Relaxed structures from a DFT study of Pd on Bi's site in Bi2Te3 (R-3m)

They can include metastable forms and reference structures, such as a clean host or a free molecule. Learned potentials proposed many of the starting structures, and made any amorphous part.

A periodic cell (Bi19PdTe30, charge -1), relaxed in r2SCAN+rVV10:
50
Lattice="-10.9873 3.8061 0 -2.1975 6.3435 -10.4599 -2.1975 -8.8809 -10.4599" pbc="T T T"
Bi -13.187 -0.012 -18.84
Bi -8.777 0.065 -18.788
Te -11.008 -1.331 -17.115
Te -6.581 -1.291 -17.106
Te -13.229 2.52 -17.118
Te -8.805 2.477 -17.103
Te -8.745 -2.488 -14.263
Te -4.351 -2.491 -14.252
Te -10.925 1.328 -14.301
Te -6.556 1.348 -14.275
Te -13.146 -2.503 -14.23
Te -13.199 5.137 -14.232
Bi -8.802 0.066 -12.612
Bi -10.958 -3.79 -12.488
Bi -6.566 -3.785 -12.498
Bi -13.129 0.014 -12.505
Bi -4.404 0.016 -12.487
Bi -6.634 3.867 -12.489
Bi -13.181 7.635 -12.468
Bi -11.046 3.824 -12.434
Te -10.936 -1.271 -10.473
Te -8.773 2.541 -10.475
Te -13.16 2.577 -10.516
Te -6.572 6.358 -10.452
Te -13.18 -5.059 -10.445
Te -8.775 -5.075 -10.437
Te -4.414 2.543 -10.44
Te -10.962 6.353 -10.447
Te -4.398 -4.781 -10.282
Te -6.344 -1.433 -10.251
Pd -4.45 -2.56 -8.656
Bi -2.217 -6.303 -8.444
Bi -6.624 1.176 -8.402
Bi -2.239 1.198 -8.434
Bi -11.063 1.268 -8.445
Bi -8.771 5.048 -8.378
Bi -4.403 5.047 -8.368
Bi -8.743 -2.593 -8.344
Te -2.585 -3.599 -7.028
Te -4.424 -0.448 -6.983
Te -2.227 3.718 -6.657
Te -11.019 3.755 -6.669
Te -8.867 -0.053 -6.644
Te -6.591 3.726 -6.623
Te -6.559 -1.192 -3.811
Te -2.168 -1.2 -3.771
Te -8.767 2.574 -3.78
Te -4.342 2.563 -3.802
Bi -2.184 1.277 -2.05
Bi -6.578 1.262 -2.046

A periodic cell (Bi19PdTe30, charge -1, atomic moments summing to 1.4 μB), relaxed in r2SCAN+rVV10:
50
Lattice="-10.9873 3.8061 0 -2.1975 6.3435 -10.4599 -2.1975 -8.8809 -10.4599" pbc="T T T"
Bi -8.758 0.024 -18.889
Bi -13.187 0.002 -18.833
Te -10.982 -1.268 -17.107
Te -6.6 -1.292 -17.125
Te -13.168 2.521 -17.116
Te -13.166 -2.504 -14.252
Te -4.359 -2.486 -14.268
Te -6.577 1.328 -14.267
Te -8.758 -2.485 -14.247
Te -10.919 1.309 -14.198
Te -13.185 5.124 -14.237
Te -8.831 5.074 -14.227
Bi -10.975 -3.796 -12.505
Bi -6.567 -3.793 -12.505
Bi -13.146 0.011 -12.52
Bi -8.728 0.005 -12.476
Bi -4.4 0.021 -12.505
Bi -6.621 3.833 -12.501
Bi -13.211 7.642 -12.491
Bi -11.054 3.808 -12.413
Te -2.203 -8.877 -10.457
Te -8.784 -5.08 -10.472
Te -10.976 -1.264 -10.483
Te -4.393 -4.903 -10.364
Te -6.425 -1.37 -10.367
Te -4.412 2.532 -10.446
Te -8.798 2.562 -10.443
Te -6.596 6.341 -10.45
Te -10.993 6.355 -10.434
Te -2.351 -1.328 -10.35
Pd -4.407 -2.561 -8.624
Bi -2.191 -6.314 -8.407
Bi -8.733 -2.551 -8.426
Bi -6.599 1.206 -8.384
Bi -2.246 1.216 -8.397
Bi -11.045 1.258 -8.414
Bi -8.792 5.066 -8.371
Bi -4.396 5.053 -8.382
Te -6.34 -3.69 -6.953
Te -2.46 -3.688 -6.928
Te -4.425 -0.334 -6.902
Te -8.836 -0.058 -6.655
Te -6.602 3.748 -6.632
Te -11.027 3.756 -6.647
Te -2.223 3.76 -6.64
Te -2.204 -1.201 -3.781
Te -4.373 2.543 -3.811
Te -8.777 2.566 -3.791
Bi -6.599 1.257 -2.044
Bi -2.195 1.329 -2.02

A periodic cell (Bi19PdTe30, charge +1), relaxed in r2SCAN+rVV10:
50
Lattice="-10.9873 3.8061 0 -2.1975 6.3435 -10.4599 -2.1975 -8.8809 -10.4599" pbc="T T T"
Te -4.406 -2.523 -20.887
Bi -8.774 -0.025 -18.883
Bi -13.184 0.021 -18.804
Te -10.977 -1.254 -17.076
Te -6.602 -1.294 -17.103
Te -13.185 2.537 -17.1
Te -8.771 -2.489 -14.258
Te -4.358 -2.484 -14.276
Te -6.582 1.34 -14.258
Te -13.181 -2.517 -14.229
Te -10.931 1.313 -14.198
Te -13.177 5.135 -14.225
Te -8.818 5.076 -14.204
Bi -10.981 -3.799 -12.483
Bi -6.584 -3.784 -12.536
Bi -13.172 0.001 -12.531
Bi -8.808 0.031 -12.54
Bi -4.401 0.025 -12.497
Bi -6.592 3.808 -12.467
Bi -10.978 3.893 -12.473
Bi -13.18 7.636 -12.459
Te -8.78 -5.083 -10.466
Te -10.978 -1.258 -10.469
Te -4.406 2.528 -10.426
Te -8.788 2.563 -10.416
Te -10.986 6.343 -10.409
Te -6.592 6.341 -10.417
Te -4.401 -4.885 -10.345
Te -6.371 -1.41 -10.312
Te -2.422 -1.361 -10.286
Pd -4.405 -2.546 -8.713
Bi -2.21 -6.352 -8.431
Bi -8.774 -2.521 -8.425
Bi -6.625 1.232 -8.389
Bi -2.195 1.246 -8.393
Bi -11.026 1.29 -8.417
Bi -4.39 5.046 -8.342
Bi -8.775 5.065 -8.325
Te -6.26 -3.623 -7.03
Te -2.558 -3.628 -7.012
Te -4.418 -0.405 -6.953
Te -8.859 -0.054 -6.638
Te -6.587 3.724 -6.6
Te -11.015 3.765 -6.625
Te -2.212 3.757 -6.613
Te -2.186 -1.239 -3.776
Te -4.372 2.523 -3.807
Te -8.768 2.565 -3.765
Bi -6.583 1.303 -2.004
Bi -2.202 1.253 -2.04

A periodic cell (Bi19PdTe30, charge -3), relaxed in r2SCAN+rVV10:
50
Lattice="-10.9873 3.8061 0 -2.1975 6.3435 -10.4599 -2.1975 -8.8809 -10.4599" pbc="T T T"
Bi -13.22 -0.037 -18.865
Bi -8.784 0.099 -18.858
Te -11.021 -1.332 -17.154
Te -13.236 2.525 -17.186
Te -6.634 -1.29 -17.148
Te -13.189 -2.535 -14.286
Te -8.795 -2.503 -14.276
Te -4.393 -2.477 -14.289
Te -10.999 1.301 -14.269
Te -6.614 1.319 -14.298
Te -13.157 5.103 -14.25
Bi -11.01 -3.779 -12.522
Bi -6.579 -3.782 -12.512
Bi -13.156 0.011 -12.54
Bi -8.737 -0.006 -12.486
Bi -4.423 0.002 -12.524
Bi -10.954 3.809 -12.509
Bi -6.596 3.827 -12.487
Bi -13.222 7.611 -12.516
Te -13.194 2.546 -10.638
Te -8.81 -5.059 -10.492
Te -4.426 -5.001 -10.484
Te -11.012 -1.256 -10.497
Te -6.586 -1.271 -10.519
Te -8.786 2.514 -10.46
Te -10.99 6.327 -10.463
Te -6.601 6.316 -10.474
Te -2.218 6.324 -10.481
Te -4.401 2.506 -10.435
Bi -2.224 -6.29 -8.431
Bi -8.717 -2.571 -8.376
Bi -8.808 5.032 -8.421
Bi -4.386 5.04 -8.395
Bi -2.316 1.045 -8.303
Bi -6.557 1.147 -8.34
Bi -11.178 1.233 -8.337
Pd -3.02 -1.725 -8.166
Te -2.335 -3.875 -6.682
Te -6.59 -3.839 -6.741
Te -6.612 3.728 -6.668
Te -4.465 -0.168 -6.562
Te -8.797 -0.078 -6.638
Te -10.983 3.742 -6.614
Te -2.212 3.799 -6.641
Te -6.54 -1.215 -3.806
Te -2.194 -1.235 -3.793
Te -8.775 2.557 -3.787
Te -4.378 2.58 -3.805
Bi -6.599 1.269 -2.017
Bi -2.213 1.384 -1.986

A periodic cell (Bi19PdTe30, charge -2, atomic moments summing to 0.7 μB), relaxed in r2SCAN+rVV10 with forces of up to 0.11 eV/Å left:
50
Lattice="-10.9873 3.8061 0 -2.1975 6.3435 -10.4599 -2.1975 -8.8809 -10.4599" pbc="T T T"
Bi -13.183 -0.021 -18.855
Bi -8.759 0.068 -18.834
Te -10.998 -1.318 -17.128
Te -6.585 -1.29 -17.121
Te -13.191 2.501 -17.113
Te -8.741 -2.491 -14.254
Te -4.351 -2.49 -14.257
Te -10.895 1.314 -14.27
Te -6.56 1.336 -14.279
Te -8.792 5.115 -14.261
Te -13.148 -2.499 -14.25
Te -13.201 5.132 -14.247
Bi -10.961 -3.786 -12.51
Bi -6.552 -3.788 -12.479
Bi -13.116 0.022 -12.506
Bi -8.712 0.014 -12.508
Bi -4.403 0.017 -12.501
Bi -6.642 3.862 -12.507
Bi -13.207 7.645 -12.5
Bi -11.089 3.765 -12.408
Te -13.178 -5.066 -10.458
Te -8.777 -5.075 -10.455
Te -10.948 -1.274 -10.479
Te -4.416 2.544 -10.456
Te -8.794 2.551 -10.478
Te -10.985 6.354 -10.457
Te -6.584 6.351 -10.465
Te -2.255 -1.282 -10.449
Te -4.386 -4.811 -10.307
Te -6.393 -1.391 -10.313
Pd -4.458 -2.563 -8.567
Bi -2.189 -6.29 -8.405
Bi -8.728 -2.591 -8.368
Bi -11.067 1.244 -8.42
Bi -6.603 1.186 -8.397
Bi -2.269 1.202 -8.414
Bi -8.791 5.058 -8.396
Bi -4.4 5.058 -8.393
Te -2.502 -3.659 -6.956
Te -4.43 -0.367 -6.934
Te -6.535 -3.827 -6.731
Te -8.841 -0.055 -6.652
Te -2.23 3.741 -6.663
Te -11.032 3.753 -6.671
Te -6.602 3.749 -6.643
Te -2.195 -1.17 -3.769
Te -8.773 2.576 -3.801
Te -4.352 2.565 -3.802
Bi -6.598 1.242 -2.061
Bi -2.182 1.352 -2.01

A periodic cell (Bi19PdTe30, atomic moments summing to 0.7 μB), relaxed in r2SCAN+rVV10:
50
Lattice="-10.9873 3.8061 0 -2.1975 6.3435 -10.4599 -2.1975 -8.8809 -10.4599" pbc="T T T"
Te -4.401 -2.52 -20.9
Bi -8.776 0 -18.866
Bi -13.187 0.008 -18.819
Te -10.984 -1.273 -17.095
Te -6.594 -1.292 -17.114
Te -13.197 2.528 -17.109
Te -8.758 -2.49 -14.257
Te -4.358 -2.485 -14.267
Te -6.571 1.34 -14.271
Te -13.16 -2.512 -14.237
Te -10.923 1.324 -14.23
Te -13.188 5.132 -14.22
Te -8.809 5.096 -14.236
Bi -8.799 0.045 -12.569
Bi -10.972 -3.801 -12.488
Bi -6.574 -3.79 -12.518
Bi -13.155 0.007 -12.524
Bi -4.401 0.023 -12.491
Bi -6.62 3.834 -12.494
Bi -13.188 7.638 -12.462
Bi -11.039 3.847 -12.415
Te -8.779 -5.084 -10.46
Te -10.964 -1.257 -10.48
Te -2.287 -1.286 -10.409
Te -4.413 2.532 -10.436
Te -8.78 2.553 -10.438
Te -6.585 6.343 -10.442
Te -10.981 6.353 -10.429
Te -4.394 -4.848 -10.323
Te -6.35 -1.424 -10.276
Pd -4.433 -2.567 -8.669
Bi -2.211 -6.327 -8.437
Bi -8.762 -2.556 -8.408
Bi -6.619 1.204 -8.389
Bi -2.223 1.22 -8.413
Bi -11.039 1.281 -8.436
Bi -4.397 5.045 -8.36
Bi -8.773 5.06 -8.356
Te -2.562 -3.617 -7.01
Te -6.383 -3.721 -6.907
Te -4.423 -0.415 -6.946
Te -8.861 -0.054 -6.65
Te -6.593 3.733 -6.614
Te -2.222 3.741 -6.634
Te -11.015 3.764 -6.649
Te -2.182 -1.22 -3.78
Te -4.358 2.543 -3.813
Te -8.771 2.565 -3.777
Bi -2.192 1.268 -2.054
Bi -6.582 1.267 -2.041

A periodic cell (Bi19PdTe30, charge -2, atomic moments summing to 0.7 μB), relaxed in r2SCAN+rVV10 with forces of up to 0.13 eV/Å left:
50
Lattice="-10.9873 3.8061 0 -2.1975 6.3435 -10.4599 -2.1975 -8.8809 -10.4599" pbc="T T T"
Bi -13.192 -0.025 -18.859
Bi -8.747 0.047 -18.898
Te -10.992 -1.28 -17.129
Te -6.607 -1.29 -17.133
Te -13.151 2.496 -17.136
Te -13.179 -2.486 -14.255
Te -8.764 -2.49 -14.258
Te -4.375 -2.481 -14.277
Te -6.57 1.328 -14.274
Te -13.178 5.127 -14.264
Te -10.964 1.33 -14.244
Te -8.853 5.048 -14.216
Bi -10.973 -3.782 -12.521
Bi -6.558 -3.788 -12.49
Bi -13.133 0.039 -12.524
Bi -8.701 -0.009 -12.454
Bi -4.384 0.017 -12.514
Bi -6.64 3.824 -12.5
Bi -13.218 7.64 -12.523
Bi -11.097 3.748 -12.408
Te -8.795 -5.083 -10.487
Te -10.988 -1.26 -10.495
Te -6.564 -1.286 -10.511
Te -8.819 2.548 -10.452
Te -4.401 2.534 -10.459
Te -6.609 6.342 -10.465
Te -11.006 6.347 -10.447
Te -4.392 -4.856 -10.325
Te -2.395 -1.381 -10.284
Bi -2.152 -6.305 -8.363
Pd -4.246 -2.661 -8.446
Bi -8.696 -2.575 -8.434
Bi -11.034 1.214 -8.369
Bi -6.57 1.184 -8.406
Bi -2.256 1.182 -8.408
Bi -8.8 5.055 -8.395
Bi -4.395 5.061 -8.407
Te -6.321 -3.697 -6.956
Te -4.419 -0.409 -6.93
Te -2.256 -3.821 -6.73
Te -8.791 -0.07 -6.663
Te -6.602 3.737 -6.662
Te -2.24 3.756 -6.662
Te -11.028 3.749 -6.649
Te -2.226 -1.18 -3.782
Te -4.379 2.543 -3.82
Te -8.784 2.57 -3.808
Bi -6.61 1.244 -2.061
Bi -2.197 1.353 -2.01
Te -0.007 0.005 -0.015

A periodic cell (Bi37PdTe57, charge -1), relaxed in r2SCAN+rVV10:
95
Lattice="-4.3949 10.1496 -10.4599 -15.3822 3.8061 0 -4.3949 12.687 10.4599" pbc="T T T"
Bi -17.591 12.679 -8.435
Bi -13.188 12.689 -8.439
Bi -8.805 12.7 -8.443
Te -4.399 7.59 -6.752
Te -15.376 11.406 -6.747
Te -10.979 11.41 -6.747
Te -6.595 11.422 -6.742
Te -17.59 15.222 -6.74
Te -13.201 15.201 -6.723
Te -8.768 15.243 -6.731
Te -13.148 17.802 -3.789
Te -8.763 17.807 -3.76
Te -10.969 6.366 -3.719
Te -6.577 6.365 -3.707
Te -17.582 10.164 -3.725
Te -13.159 10.16 -3.731
Te -8.774 10.17 -3.718
Te -4.394 10.166 -3.729
Te -15.356 13.96 -3.734
Te -10.942 13.965 -3.726
Te -6.582 13.976 -3.736
Te -17.582 17.777 -3.735
Bi -8.775 12.721 -2.055
Bi -10.999 16.554 -2.053
Bi -13.179 20.29 -2.064
Bi -8.784 20.329 -2.051
Bi -13.162 5.09 -2.034
Bi -8.765 5.097 -2.007
Bi -4.374 5.116 -2.005
Bi -15.357 8.891 -2.049
Bi -10.955 8.903 -2.008
Bi -6.563 8.911 -2.005
Bi -17.555 12.707 -2.03
Bi -13.152 12.691 -2.015
Bi -19.764 16.505 -2.018
Bi -15.416 16.477 -2.005
Bi -6.595 16.517 -2.038
Bi -17.57 20.317 -2.049
Te -17.531 15.26 -0.091
Te -15.38 3.83 0.002
Te -10.984 3.816 0.004
Te -6.588 3.835 0.007
Te -2.194 3.835 -0.004
Te -13.181 7.616 -0.009
Te -8.779 7.619 0.013
Te -15.373 11.417 -0.042
Te -10.959 11.422 -0.006
Te -13.161 15.237 -0.029
Te -8.791 15.217 -0.014
Te -19.786 19.044 -0.025
Te -15.376 19.048 -0.026
Te -10.971 19.043 -0.01
Te -21.98 22.846 -0.009
Te -17.582 22.835 -0.009
Te -13.187 22.843 0.004
Te -4.408 7.901 0.159
Te -6.353 11.271 0.172
Pd -4.442 10.13 1.733
Bi -10.995 6.348 2.038
Bi -15.397 6.375 2.034
Bi -17.636 10.21 1.991
Bi -13.192 10.159 2.008
Bi -11.012 13.932 2.017
Bi -6.6 13.877 1.998
Bi -15.454 13.964 1.974
Bi -17.63 17.704 1.974
Bi -13.209 17.747 2.005
Bi -8.792 17.724 2.014
Bi -19.803 21.542 2.026
Bi -15.411 21.543 2.019
Bi -11.003 21.568 2.017
Bi -6.609 6.429 2.119
Bi -8.738 10.097 2.107
Te -17.956 12.915 3.357
Te -19.787 16.054 3.365
Te -15.4 8.941 3.7
Te -11.02 8.883 3.728
Te -13.23 12.689 3.699
Te -8.786 12.683 3.735
Te -6.576 16.449 3.723
Te -15.402 16.482 3.688
Te -11 16.483 3.709
Te -17.601 20.25 3.706
Te -13.19 20.283 3.711
Te -6.614 8.868 3.78
Te -15.398 11.45 6.728
Te -10.982 11.466 6.732
Te -6.578 11.482 6.711
Te -17.57 15.248 6.723
Te -13.178 15.25 6.748
Te -19.775 19.017 6.716
Te -8.792 15.308 6.775
Bi -15.377 13.979 8.431
Bi -6.574 13.978 8.449
Bi -10.985 13.992 8.477

A periodic cell (Bi37PdTe57, charge +1), relaxed in r2SCAN+rVV10:
95
Lattice="-4.3949 10.1496 -10.4599 -15.3822 3.8061 0 -4.3949 12.687 10.4599" pbc="T T T"
Bi -17.598 12.677 -8.438
Bi -13.204 12.678 -8.438
Bi -8.802 12.671 -8.436
Te -13.172 15.227 -6.757
Te -4.399 7.6 -6.741
Te -15.386 11.408 -6.744
Te -10.989 11.407 -6.741
Te -6.596 11.405 -6.74
Te -17.579 15.216 -6.742
Te -8.783 15.21 -6.749
Te -4.4 10.16 -3.751
Te -13.175 17.764 -3.77
Te -10.992 6.347 -3.735
Te -6.591 6.352 -3.726
Te -17.583 10.148 -3.741
Te -13.175 10.155 -3.731
Te -8.784 10.16 -3.727
Te -15.369 13.961 -3.734
Te -10.958 13.954 -3.699
Te -6.599 13.97 -3.736
Te -17.58 17.769 -3.728
Te -8.8 17.773 -3.725
Bi -17.564 12.682 -2.07
Bi -19.782 16.512 -2.058
Bi -13.18 5.072 -2.039
Bi -8.79 5.081 -2.032
Bi -4.386 5.092 -2.029
Bi -15.363 8.877 -2.044
Bi -10.974 8.873 -2.029
Bi -6.583 8.889 -2.044
Bi -13.179 12.676 -2.014
Bi -8.785 12.698 -2.045
Bi -15.386 16.495 -2.034
Bi -10.963 16.514 -2.002
Bi -6.588 16.513 -2.022
Bi -17.59 20.318 -2.033
Bi -13.178 20.318 -2.023
Bi -8.786 20.314 -2.029
Te -0.008 0.009 0.001
Te -10.989 3.806 -0.004
Te -6.59 3.821 -0.004
Te -2.201 3.813 -0.01
Te -13.187 7.608 -0.014
Te -8.783 7.612 -0.008
Te -15.386 11.406 -0.03
Te -10.971 11.414 -0.001
Te -13.195 15.218 -0.002
Te -8.796 15.203 0.009
Te -19.79 19.029 -0.015
Te -15.408 19.028 -0.008
Te -10.998 19.022 0.008
Te -21.989 22.833 -0.002
Te -17.591 22.834 -0.003
Te -13.203 22.826 -0.001
Te -4.397 7.825 0.107
Te -6.4 11.294 0.129
Te -17.758 15.123 0.1
Pd -4.398 10.143 1.677
Bi -15.398 6.341 2.03
Bi -11.001 6.335 2.015
Bi -6.586 6.325 1.993
Bi -17.615 10.144 1.985
Bi -13.204 10.137 2.019
Bi -8.797 10.152 2.001
Bi -11.021 13.943 2.046
Bi -6.613 13.917 2.008
Bi -15.409 13.955 2.001
Bi -17.597 17.749 2.008
Bi -8.8 17.741 2.036
Bi -13.21 17.751 2.034
Bi -15.412 21.55 2.04
Bi -19.802 21.552 2.025
Bi -11.005 21.556 2.024
Te -6.254 9.064 3.415
Te -17.932 12.878 3.371
Te -19.785 16.078 3.385
Te -15.404 8.904 3.712
Te -10.98 8.873 3.706
Te -13.223 12.663 3.729
Te -8.797 12.676 3.726
Te -15.407 16.47 3.718
Te -11.005 16.489 3.731
Te -6.581 16.455 3.733
Te -17.611 20.274 3.737
Te -13.194 20.284 3.726
Te -15.416 11.442 6.727
Te -10.991 11.434 6.73
Te -6.609 11.435 6.734
Te -17.6 15.222 6.724
Te -13.198 15.23 6.733
Te -19.791 19.001 6.711
Te -8.802 15.275 6.761
Bi -15.388 13.972 8.432
Bi -11 13.958 8.44
Bi -6.583 13.959 8.443

A periodic cell (Bi37PdTe57, charge -3), relaxed in r2SCAN+rVV10:
95
Lattice="-4.3949 10.1496 -10.4599 -15.3822 3.8061 0 -4.3949 12.687 10.4599" pbc="T T T"
Bi -17.607 12.683 -8.439
Bi -13.203 12.707 -8.435
Bi -8.822 12.707 -8.445
Te -13.204 15.231 -6.751
Te -4.4 7.597 -6.735
Te -15.392 11.42 -6.74
Te -10.996 11.435 -6.741
Te -6.61 11.429 -6.746
Te -17.597 15.23 -6.745
Te -8.811 15.248 -6.732
Te -13.173 17.792 -3.767
Te -10.992 6.372 -3.718
Te -6.589 6.362 -3.706
Te -17.588 10.118 -3.746
Te -13.193 10.186 -3.722
Te -8.791 10.177 -3.711
Te -4.414 10.171 -3.743
Te -15.388 13.982 -3.724
Te -10.992 13.966 -3.708
Te -6.626 14.002 -3.743
Te -17.581 17.782 -3.705
Te -8.784 17.777 -3.707
Bi -13.186 5.095 -2.027
Bi -8.769 5.097 -2.021
Bi -15.384 8.911 -2.021
Bi -10.977 8.921 -2.022
Bi -6.563 8.918 -1.998
Bi -17.567 12.686 -2.041
Bi -13.146 12.717 -2.015
Bi -19.791 16.51 -2.019
Bi -15.353 16.511 -2.014
Bi -11.006 16.465 -2.015
Bi -6.589 16.489 -2.005
Bi -17.558 20.3 -1.999
Bi -13.202 20.267 -2.003
Bi -8.798 20.307 -2.029
Bi -4.378 5.21 -1.926
Bi -8.688 12.664 -1.941
Te -17.611 15.203 -0.174
Te -0.002 0.009 0.008
Te -10.998 3.805 -0.002
Te -6.61 3.809 -0.008
Te -2.202 3.821 0.002
Te -13.199 7.617 -0.013
Te -8.804 7.619 -0.01
Te -4.403 7.673 -0.012
Te -15.42 11.446 -0.002
Te -10.993 11.423 -0.013
Te -6.57 11.404 -0.021
Te -13.178 15.233 0.01
Te -8.79 15.238 -0.003
Te -19.768 19.007 0.026
Te -15.373 19.038 0.026
Te -10.974 19.036 0.023
Te -21.975 22.846 0.009
Te -17.586 22.833 0.021
Te -13.177 22.844 0.014
Bi -11.004 6.349 2.022
Bi -15.411 6.362 2.019
Bi -13.201 10.179 2.021
Bi -11.013 13.919 2.029
Bi -13.222 17.732 2.019
Bi -8.797 17.726 2.03
Bi -11.013 21.555 2.022
Bi -6.598 6.478 2.095
Bi -8.696 10.101 2.108
Bi -17.629 10.243 2.056
Bi -15.634 13.931 2.14
Bi -6.552 13.867 2.077
Bi -19.767 21.536 2.053
Bi -15.435 21.54 2.053
Bi -17.734 17.528 2.154
Pd -18.445 14.732 2.277
Te -15.402 8.902 3.698
Te -11.015 8.879 3.7
Te -6.523 8.922 3.71
Te -13.172 12.678 3.717
Te -8.786 12.661 3.746
Te -6.591 16.442 3.721
Te -10.983 16.463 3.722
Te -17.576 20.297 3.744
Te -13.188 20.282 3.725
Te -17.696 12.663 3.817
Te -19.86 16.382 3.831
Te -15.359 16.487 3.782
Te -17.574 15.232 6.736
Te -19.777 19.052 6.744
Te -15.368 11.416 6.758
Te -10.983 11.413 6.768
Te -6.6 11.435 6.756
Te -13.175 15.227 6.754
Te -8.796 15.253 6.759
Bi -15.374 13.951 8.441
Bi -6.614 13.992 8.438
Bi -10.94 13.997 8.452

A periodic cell (Bi37PdTe57, charge -2, atomic moments summing to 0.7 μB), relaxed in r2SCAN+rVV10 with forces of up to 0.12 eV/Å left:
95
Lattice="-4.3949 10.1496 -10.4599 -15.3822 3.8061 0 -4.3949 12.687 10.4599" pbc="T T T"
Bi -17.609 12.681 -8.433
Bi -13.199 12.691 -8.426
Bi -8.807 12.695 -8.437
Te -4.408 7.601 -6.737
Te -15.391 11.413 -6.739
Te -10.99 11.411 -6.739
Te -6.605 11.415 -6.735
Te -17.593 15.216 -6.727
Te -13.197 15.205 -6.709
Te -8.786 15.242 -6.715
Te -10.978 6.368 -3.711
Te -6.575 6.37 -3.689
Te -17.581 10.16 -3.704
Te -13.162 10.162 -3.716
Te -8.774 10.18 -3.69
Te -4.388 10.167 -3.709
Te -10.909 13.94 -3.673
Te -15.38 13.967 -3.71
Te -6.599 13.967 -3.704
Te -17.59 17.767 -3.706
Te -13.185 17.763 -3.749
Te -8.772 17.795 -3.742
Bi -13.188 20.252 -2.055
Bi -13.175 5.084 -2.029
Bi -8.765 5.098 -2.005
Bi -15.353 8.889 -2.03
Bi -10.95 8.904 -2.003
Bi -6.554 8.911 -1.982
Bi -17.557 12.69 -1.997
Bi -13.128 12.709 -2.018
Bi -19.78 16.502 -1.996
Bi -11.006 16.5 -2.043
Bi -6.601 16.509 -2.027
Bi -17.573 20.319 -2.043
Bi -8.805 20.322 -2.05
Bi -4.372 5.206 -1.916
Bi -8.666 12.647 -1.898
Bi -15.476 16.436 -1.924
Te -15.385 3.824 0.013
Te -10.991 3.811 0.009
Te -6.598 3.814 0.004
Te -2.194 3.827 0.014
Te -13.186 7.609 0.008
Te -8.788 7.616 0.019
Te -15.372 11.404 -0.011
Te -10.98 11.423 0.007
Te -17.618 15.201 0.005
Te -13.166 15.232 -0.002
Te -8.785 15.226 0.016
Te -19.783 19.044 -0.004
Te -10.972 19.042 0.008
Te -15.382 19.051 -0.007
Te -21.983 22.848 0.004
Te -17.583 22.837 0.003
Te -13.189 22.847 0.015
Te -4.404 7.848 0.145
Te -6.42 11.31 0.133
Pd -4.498 10.088 1.913
Bi -15.404 6.362 2.043
Bi -13.195 10.136 2.042
Bi -17.62 10.229 2.046
Bi -15.456 13.922 2.04
Bi -11.007 13.931 2.038
Bi -6.572 13.885 2.04
Bi -17.656 17.703 2.033
Bi -13.228 17.745 2.012
Bi -8.8 17.728 2.034
Bi -19.811 21.55 2.03
Bi -15.426 21.547 2.031
Bi -11.017 21.556 2.017
Bi -10.995 6.334 2.052
Bi -6.608 6.413 2.107
Bi -8.751 10.109 2.106
Te -17.863 12.859 3.468
Te -19.785 16.134 3.456
Te -15.392 8.911 3.734
Te -11 8.862 3.746
Te -6.55 8.904 3.694
Te -13.202 12.668 3.731
Te -15.4 16.473 3.715
Te -11.005 16.485 3.721
Te -6.58 16.456 3.739
Te -17.608 20.272 3.726
Te -13.197 20.283 3.721
Te -8.778 12.681 3.753
Te -15.402 11.448 6.733
Te -10.981 11.443 6.735
Te -6.593 11.472 6.728
Te -17.575 15.246 6.732
Te -19.773 19.023 6.726
Te -13.176 15.249 6.754
Te -8.784 15.329 6.801
Bi -15.379 13.973 8.434
Bi -10.958 13.994 8.461
Bi -6.593 13.998 8.453
